When K<sub>5</sub>Te (potassium telluride) (space group Pmmn) is calculated with DFT (r2SCAN), the mean atomic volume is 61.6 Å³/atom.
We ran DFT (r2SCAN) on KBaCu (space group P-3m1) and found that its mean atomic volume is 48.0 Å³/atom.
We ran DFT (r2SCAN) on SrCoSi<sub>3</sub> (strontium cobalt silicide) (space group I4mm) and found that its mean atomic volume is 16.8 Å³/atom.
When Tb2InGe2 (P4/mbm) is measured, the volume is 22.50 Å³/atom (120 K, diffraction). When Tb<sub>2</sub>InGe<sub>2</sub> (terbium indium germanide) (space group P4/mbm) is calculated with DFT (r2SCAN), the mean atomic volume is 22.8 Å³/atom.
When In<sub>4</sub>Bi<sub>3</sub>Sb (indium bismuth antimonide) (space group P-43m) is calculated with r2SCAN+rVV10, the mean atomic volume is 37.0 Å³/atom.
When TlPb<sub>6</sub>MnFeSi<sub>6</sub>O<sub>21</sub> (space group R-3) is calculated with DFT (r2SCAN), the mean atomic volume is 14.4 Å³/atom.
When MnFeSi<sub>4</sub> (manganese iron silicide) (space group P4/mmm) is calculated with DFT (r2SCAN), the mean atomic volume is 12.5 Å³/atom.
Experiment gives TlSb (Pm-3m) a volume of 28.76 Å³/atom (diffraction). We ran DFT (r2SCAN) on TlSb (thallium antimonide) (space group Fm-3m) and found that its mean atomic volume is 30.0 Å³/atom.
As measured, TaB (Cmcm) has a volume of 11.21 Å³/atom (diffraction). We ran DFT (r2SCAN) on CrB-type TaB and found that its mean atomic volume is 11.2 Å³/atom.
As measured, Ca2Mn3O8 (C2/m) has a volume of 11.53 Å³/atom (diffraction). We ran hybrid DFT (HSE06) on Ca<sub>2</sub>Mn<sub>3</sub>O<sub>8</sub> (calcium manganese oxide) (space group R-3m) and found that its mean atomic volume is 11.5 Å³/atom.
When CuTaO3 (space group R-3c) is calculated with r2SCAN+U, the mean atomic volume is 11.1 Å³/atom.
When Cd4SeS3 (space group Pm-3m) is calculated with hybrid DFT (HSE06), the mean atomic volume is 21.0 Å³/atom.